With r²SCAN, we obtain for TaVN₂ (P6̄) a formation energy of -1.23 eV per atom. With PBE+D3(BJ), we obtain for TiMo₃S₈ (P6̄m2) a formation energy of -1.07 eV per atom. Calculations on In₂Sc₅N₇ (I4̄m2) with PET-OMat-S (machine-learned potential) yield a formation energy of -1.18 eV per atom. Calculations on millerite-type NiSe with rev-vdW-DF2 yield a formation energy of -0.31 eV per atom. In the lab, NiSe (phase not stated) shows a formation enthalpy of -0.306 eV/atom (298 K). Calculations on Ta3Co2Ga6 (Pmmn) with PBE yield a formation energy of -0.18 eV per atom. Calculations on β-CoAl with AM05 yield a formation energy of -0.59 eV per atom. Experimentally, it has a formation enthalpy of -26.4 kcal/mol (298 K). With MACE-MPA-0 (machine-learned potential), we obtain for Zr₂SSe₃ (P3̄m1) (remark: doubtful: it includes the strain energy of another functional's geometry) a formation energy of -1.36 eV per atom. Calculations on K2SnCl6 (P21/c) with PBE (remark: doubtful: it includes the strain energy of another functional's geometry) yield a formation energy of -1.50 eV per atom. Experimentally, K2SnCl6 (Fm-3m) has a formation enthalpy of -1518 kJ/mol (single crystal, 298 K). With PBEsol, we obtain for a sheet of Hf3TaSe8 a formation energy of -1.16 eV per atom. With MS2, we obtain for Pb₂Bi₂Te₅ (P3̄m1) (remark: doubtful: it includes the strain energy of another functional's geometry) a formation energy of -0.21 eV per atom. Experimentally, it has a formation enthalpy of -225 kJ/mol. Calculations on TaRe (Cmmm) with r²SCAN yield a formation energy of -0.25 eV per atom. Calculations on InGaNAs (R3m) with LDA yield a formation energy of 0.08 eV per atom. Calculations on Ge₂ZrTiO₆ (P4mm) with MACE-MPA-0 (machine-learned potential) yield a formation energy of -2.33 eV per atom. Calculations on FeMo₂ (P3̄m1) (P3̄m1 ordering, 42% unlike pairs) with PET-OMat-S (machine-learned potential) yield a formation energy of 0.13 eV per atom. Calculations on Tm₄Ni₂C₅ (Pmm2) with PBE yield a formation energy of -0.41 eV per atom. Calculations on LaLuNb₂O₈ (I4̄) with PBE yield a formation energy of -3.13 eV per atom. Calculations on PbGeO₂ (Cmc2₁) with SCAN (remark: doubtful: it includes the strain energy of another functional's geometry) yield a formation energy of -1.18 eV per atom. Calculations on CaSi₂ (Fm3̄m) with LAK yield a formation energy of 0.73 eV per atom. Experiment gives CaSi2 (C12, R-3m) a formation enthalpy of -151 kJ/mol (298 K). With PBEsol, we obtain for InSe (Pnma) a formation energy of -0.36 eV per atom. As measured, InSe (R3m) has a formation enthalpy of -118 kJ/mol (at 298 K). With PBE, we obtain for Mg6ZnO7 (C2/m) (remark: doubtful: it includes the strain energy of another functional's geometry) a formation energy of -2.55 eV per atom. Calculations on CaLuMn₂O₆ (Pmc2₁) with PBE+U yield a formation energy of -2.81 eV per atom. Calculations on Pt₄GeSi₃ (Pm) with LDA (remark: doubtful: it includes the strain energy of another functional's geometry) yield a formation energy of -0.64 eV per atom. Calculations on Y2TaNbO8 (C2) with PW91 (remark: doubtful: it includes the strain energy of another functional's geometry) yield a formation energy of -3.29 eV per atom. With SCAN, we obtain for FeB-type TiSi (remark: doubtful: it includes the strain energy of another functional's geometry) a formation energy of -0.77 eV per atom. Experiment gives it a formation enthalpy of -143 kJ/mol (mass spectrometry). Calculations on AlBN2 (P3m1) with LDA (remark: doubtful: it includes the strain energy of another functional's geometry) yield a formation energy of -0.95 eV per atom. With PBE, we obtain for Ca₂HfSnO₆ (P4/mmm) (remark: doubtful: it includes the strain energy of another functional's geometry) a formation energy of -2.62 eV per atom. With RPBE, we obtain for alpha-SnSe (Pnma) (remark: doubtful: it includes the strain energy of another functional's geometry) a formation energy of -0.35 eV per atom. Experimentally, it has a formation enthalpy of -88.6 kJ/mol. Calculations on LaNbO₄ (Cmmm) with PBEsol yield a formation energy of -3.00 eV per atom. Calculations on a sheet of Zr2N2ClBr with PBEsol yield a formation energy of -1.91 eV per atom. With LDA, we obtain for GeS₂ (P4₂/mnm) a formation energy of -0.18 eV per atom. Experimentally, GeS2 (P21/c) has a formation enthalpy of -125 kJ/mol (at 298 K, by fluorine bomb calorimetry). With PET-OMat-S (machine-learned potential), we obtain for Mg₂Zn₂TeSe₃ (Fmm2) a formation energy of -0.88 eV per atom. With PBE+D3(BJ), we obtain for Hf₂SnPtS₈ (P2/m) a formation energy of -1.10 eV per atom.